Simulation summary

[mBJ] YScGa2O6 (P-3m1), on the lattice of YScAl2O6: calculated band gap E_g = 5.23 eV
[HSE06] 3R-silver aluminium oxide: calculated band gap E_g = 2.75 eV; vs measured: band gap = 3.2 eV (3-layer polytype, powder, diffuse reflectance)
[GW (G0W0 from PBEsol)] B1 lithium chloride: calculated band gap E_g = 8.73 eV; vs measured: band gap = 9.4 eV (rock salt, mostly low-temperature values)
[PBE0@PBE] Li2ZrMoO6 (R3): calculated band gap E_g = 5.22 eV
[B3LYP] CsCl-type caesium iodide: calculated band gap E_g = 5.08 eV; vs measured: band gap = 6.2 eV
[GFN1-xTB (tight binding)] WSSe, sheet, -0.8% biaxial strain in its plane: calculated band gap E_g = 2.24 eV
[HSE06@PBE] InAl5As6 (P3m1), +1.2% shear strain between [1-100] and [11-20]: calculated band gap E_g = 1.54 eV
[HSE06@PBE] K2TaNbO6 (P4mm), +2% biaxial strain in the (001) plane: calculated band gap E_g = 3.34 eV; vs measured: unstrained KTa0.5Nb0.5O3 (alloy): band gap = 3.6 eV